Computed values

Ti4Sn5O18 (P321), (03-32) surface by DFT (r2SCAN) -> γ_surf 1.35 J m⁻²
Cs2MgGeTe4 (#5) by r2SCAN+rVV10 -> modulus of elasticity in shear 6 GPa, elastic modulus (E) 16 GPa
Y4N3Br (#156) by r2SCAN+rVV10 -> mass per unit volume 5.87 g/cc, energy above the lowest-energy combination of other phases 59 meV/atom, atomization energy per atom 5.99 eV per atom, DOS(E_F) 0.25 per eV per atom
zincblende MgSe (#216) by DFT (r2SCAN) -> mass per unit volume 3.26 g/cc, energy above the lowest-energy combination of other phases 5 meV/atom, atomization energy per atom 3.59 eV per atom [lab value: MgSe (phase not stated): cohesive energy = 662 kJ/mol (heats of formation); MgSe (rock salt, Fm-3m): density = 4.2 g/cm³]
Zr4NbN2 (I4/mmm) by DFT-PBEsol -> mass per unit volume 7.35 g/cc, energy above the lowest-energy combination of other phases 97 meV/atom, DOS(E_F) 0.70 per eV per atom
Sr4Ti3TaO12 (#229), double counting: following, bands: r2scan, kelvin: 600, wavelength: 5000 by r2SCAN+DMFT at 600 K with no U on the anions, paramagnetic -> lowest plasmon energy (DMFT, best-conducting or mean polarization) 1.20 eV
Ti2V5C4N3 (#166) by DFT (r2SCAN) -> modulus of elasticity in shear 213 GPa, elastic modulus (E) 520 GPa
TiW6Re3 (#166) by DFT (r2SCAN) -> middle principal plasma frequency normalised by the highest 1, solar absorptivity of a planar surface 36 %, visible light transmission (VLT) at 10 nm film thickness 20 %, −ε_1/ε_2 at 633 nm 0.00, 633 nm reflectivity 54 %, reflectivity difference ΔR between polarisations at λ = 633 nm 0 points
K2NiTiO4 (Pca21) by r2SCAN+U -> modulus of elasticity in shear 22 GPa, elastic modulus (E) 59 GPa
LaScSe3 (#62), temperature: 300 by DFT (r2SCAN) -> c-axis κ_lat at 300 K from first-principles Boltzmann transport (r²SCAN) 1.36 W/(m K)
IrZn2 (#139) by DFT (r2SCAN) -> calculated VBM–CBM gap 0.00 eV [lab value: IrZn2 (phase not stated): band gap = 0 eV (a metal, no gap)]
Hg2Zn3Se5 (#4) by r2SCAN+rVV10 -> net spin moment 0.00 Bohr magnetons per atom
ZnGaGeN3 (P21) by hybrid DFT (HSE06) -> calculated VBM–CBM gap 3.10 eV [lab value: ZnGaGeN3 (alloy, P63mc): band gap = 3.03 eV (diffuse reflectance)]
KBaBiTeO6 (#146) by DFT (r2SCAN) -> net spin moment 0.00 Bohr magnetons per atom
B4As3P (P-43m) by G0W0 with spin-orbit coupling -> calculated VBM–CBM gap 2.01 eV
BaMg2Si2O7 (#15) by r2SCAN, quasi-harmonic to first order -> mean linear thermal expansion coefficient at 300 K from r2SCAN 11.1 ppm/K, r2SCAN average linear TEC in the range 300–1000 K 12.6 ppm/K, r2SCAN-calculated mean Grüneisen constant at 300 K 1.00, thermal pressure coefficient αK_T at 300 K calculated with r²SCAN 2.14 MPa/K, coefficient of thermal expansion α_a in the a direction at 300 K calculated with r2SCAN 12.9 ppm/K, r2SCAN b-axis CTE at 300 K 13.8 ppm/K
Ba3SrGa3Al3O12Te (#1) by DFT (r2SCAN) -> average volume per atom 19.6 A^3/atom
Y6Bi2O7 (P-4m2) by DFT (r2SCAN) -> plasma energy (minimum over polarisation directions) 0.01 eV, middle principal plasma frequency normalised by the highest 1, solar absorptivity of a planar surface 52 %, visible light transmission (VLT) at 10 nm film thickness 95 %, −ε_1/ε_2 at 633 nm 0.00, 633 nm reflectivity 55 %
SrIn2As2 (#194) by r2SCAN+rVV10 -> net spin moment 0.00 Bohr magnetons per atom
Li3Al4AsS6 (#146) by DFT (r2SCAN) -> modulus of elasticity in shear 27 GPa, elastic modulus (E) 70 GPa
Tb7HfS12 (Pnnm) by r2SCAN+rVV10 -> formation enthalpy -2.35 eV per atom
wurtzite AlSb by Meep, on r2SCAN with the gap of HSE06 -> ER of the wire-grid polarizer (WGP) at 365 nm 32.0 dB, optical transmission through the wire-grid polarizer (WGP) at 365 nm 44 %
CaZr2N3 (#12) by DFT (r2SCAN) -> average volume per atom 12.7 A^3/atom
Ba2MnTe6 (#38) by r2SCAN+rVV10 -> mass per unit volume 5.87 g/cc, energy above the lowest-energy combination of other phases 83 meV/atom, atomization energy per atom 3.56 eV per atom, DOS(E_F) 0.16 per eV per atom